Q: What does DFT (r2SCAN) give for Co3Mn2Sb3Ta [Imm2]?
A: The largest atomic moment is 3.83 μB, the magnetisation is 0.53 T, the size of the spin polarisation at Fermi level is 100 % and the lead of parallel spins over the best other order is 55 meV per magnetic atom.

Q: What does DFT (r2SCAN) give for Fe4Ge2Y [P42/mnm]?
A: The largest atomic moment is 2.70 μB, the magnetisation is 1.09 T, the size of the spin polarisation at Fermi level is 31 % and the lead of parallel spins over the best other order is 40 meV per magnetic atom.
In experiments on Fe4Ge2Y (Pnnm), the ordered moment is 0.63 μB (polycrystal, for Fe, 1.5 K, neutron powder diffraction).

Task: estimate the DFT (r2SCAN) result for Mn3N [Pmma].
Answer: largest atomic moment 3.95 μB, magnetisation 0.04 T and size of the spin polarisation at Fermi level 15 %

Q: What does DFT (r2SCAN) give for Ag7F48FeSrV7 [C2/m] (remark: the magnetic order is undecided)?
A: The largest atomic moment is 3.34 μB, the magnetisation is 0.05 T and the lead of parallel spins over the best other order is 0.0 meV per magnetic atom.

Q: What does DFT (r2SCAN) give for Al6Fe2ScZr3 [R3m]?
A: The largest atomic moment is 2.61 μB, the magnetisation is 0.16 T, the size of the spin polarisation at Fermi level is 3 % and the lead of parallel spins over the best other order is 44 meV per magnetic atom.

Task: estimate the DFT (r2SCAN) result for CCo2Ta4 [Fd-3m].
Answer: largest atomic moment 1.39 μB, magnetisation 0.39 T, size of the spin polarisation at Fermi level 16 % and lead of parallel spins over the best other order 28 meV per magnetic atom

Task: estimate the r2SCAN+U result for tetragonal lithium manganese dioxide.
Answer: largest atomic moment 3.30 μB, magnetisation 0.00 T and lead of parallel spins over the best other order -57 meV per magnetic atom
In the lab, LiMnO2 (Pmmn) shows an ordered moment of 3.69 μB (for Mn, at 11 K, by neutron diffraction, on a powder).

Q: What does r2SCAN+U give for V3O7 (trivanadium heptaoxide) [I212121]?
A: The largest atomic moment is 0.64 μB, the magnetisation is 0.00 T and the lead of parallel spins over the best other order is -11 meV per magnetic atom.

Task: estimate the r2SCANh result for Ca7SnNb8F48 [Cm] (remark: the magnetic order is undecided).
Answer: largest atomic moment 0.49 μB, magnetisation 0.08 T and lead of parallel spins over the best other order 0.0 meV per magnetic atom

Q: What does DFT (r2SCAN) give for Nb2Ni3Si [R-3m]?
A: The largest atomic moment is 0.54 μB, the magnetisation is 0.42 T, the size of the spin polarisation at Fermi level is 7 % and the lead of parallel spins over the best other order is 24 meV per magnetic atom.

Task: estimate the DFT (r2SCAN) result for O4TaTi [I41md].
Answer: largest atomic moment 0.61 μB, magnetisation 0.00 T and lead of parallel spins over the best other order -11 meV per magnetic atom

Task: estimate the DFT (r2SCAN) result for MgRu4V3 [Im-3m].
Answer: largest atomic moment 0.41 μB, magnetisation 0.09 T, size of the spin polarisation at Fermi level 55 % and lead of parallel spins over the best other order 4 meV per magnetic atom

Q: What does hybrid DFT (HSE06) give for GeO32TiW7Y7 [P1] (remark: the magnetic order is undecided)?
A: The largest atomic moment is 0.39 μB, the magnetisation is 0.02 T and the lead of parallel spins over the best other order is -6 meV per magnetic atom.

Task: estimate the DFT (r2SCAN) result for VPt8 [I4/mmm] (remark: the magnetic order is undecided).
Answer: largest atomic moment 0.59 μB, magnetisation 0.01 T, size of the spin polarisation at Fermi level 13 % and lead of parallel spins over the best other order -2 meV per magnetic atom

Task: estimate the DFT (r2SCAN) result for C4O2Ti9 [P-3c1] (remark: the magnetic order is undecided).
Answer: largest atomic moment 0.09 μB, magnetisation 0.05 T, size of the spin polarisation at Fermi level 16 % and lead of parallel spins over the best other order 1 meV per magnetic atom

Task: estimate the DFT (r2SCAN) result for FMoN7O24Sr16Ta7 [Pm].
Answer: largest atomic moment 1.31 μB, magnetisation 0.00 T and lead of parallel spins over the best other order -14 meV per magnetic atom